In experiments on Bi2Te3 (R-3m), the volume is 33.95 Å³/atom (diffraction). According to GFN1-xTB (tight binding), Bi<sub>2</sub>Te<sub>3</sub> (space group R3m, No. 160) has a volume per atom of 30.1 Å3/atom.

At the optB88-vdW level, HgPb<sub>2</sub>S<sub>2</sub>Se (space group P-3m1, No. 164) shows an enthalpy of formation of -0.45 eV/atom.

According to DFT (PBEsol), MgNSc<sub>3</sub> (space group Pm-3m, No. 221) (remark: without LO-TO splitting) has a top zone-centre optical mode of 403 cm⁻¹.

According to DFT (r2SCAN), MgSb<sub>2</sub>Sn<sub>2</sub> (space group Cmc2<sub>1</sub>, No. 36) has a lowest optical-branch frequency at the BZ center (negative for an imaginary mode) of 32.03 cm⁻¹.

According to PET-OMAD-S (machine-learned potential), GaV<sub>2</sub> (space group I4/mmm, No. 139) (remark: without LO-TO splitting) has a top zone-centre optical mode of 265 cm⁻¹.

At the MACE-MPA-0 (machine-learned potential) level, Al<sub>2</sub>PtRu (space group P4/mmm, No. 123) shows a volume per atom of 13.9 Å3/atom.

At the SevenNet-0 (machine-learned potential) level, GaLiSSe (space group I2<sub>1</sub>2<sub>1</sub>2<sub>1</sub>, No. 24) (-2% biaxial strain in the (010) plane) (remark: without LO-TO splitting) shows a top zone-centre optical mode of 309 cm⁻¹.

At the hybrid DFT (HSE06) level, Br<sub>4</sub>Cl<sub>2</sub>Cs<sub>3</sub>Rb<sub>3</sub> (space group C2, No. 5) shows an enthalpy of formation of -1.99 eV/atom.

At the PBEsol+D3 level, RbPbTlBr6 (space group P312) (+1.5% biaxial strain in the (11-20) plane) (remark: doubtful: it relaxed to a cell whose proportions differ from the given one's by over 8%) shows a calculated min. direct gap of 1.343 eV.

According to rVV10, ZrPtS3Te (space group P3m1) (+1% biaxial strain in the (0001) plane) (remark: doubtful: the gap is so narrow that the bands may be crossed or inverted) has a calculated min. direct gap of 0.392 eV.

At the DFT (LDA) level, L12 NiPt<sub>3</sub> (space group Pm-3m, No. 221) shows an enthalpy of formation of -0.05 eV/atom.

At the DSH level, SeTe<sub>2</sub> (space group P6<sub>3</sub>mc, No. 186) shows a calculated electronic band gap of 0.76 eV.

According to TASK, CGe<sub>2</sub>Si (space group P-4m2, No. 115) (+1.5% uniaxial strain along [110]) has a DOS within ~0.2 eV of E<sub>F</sub> of 0.024 states/eV per atom.

At the PET-OMat-S (machine-learned potential) level, MgNa<sub>2</sub>SSe<sub>3</sub>Sn (space group Cm, No. 8) (on the lattice of MgAg2SnSSe3) shows a lowest optical-branch frequency at the BZ center (negative for an imaginary mode) of 44.19 cm⁻¹.

According to PET-OMat-S (machine-learned potential), Be<sub>2</sub>CdS<sub>2</sub>Se (space group Imm2, No. 44) has a VRH shear modulus G of 37.99 GPa, an E<sub>VRH</sub> of 96.58 GPa, a ν<sub>VRH</sub> of 0.271, a longitudinal acoustic velocity (polycrystalline average) of 5.444 km/s, a v<sub>t</sub> (polycrystal) of 3.050 km/s and a θ<sub>D</sub> from elastic constants of 381.9 K.

According to hybrid DFT (HSE06), CrRu<sub>3</sub> (space group Pm-3m, No. 221) has a volume per atom of 12.8 Å3/atom.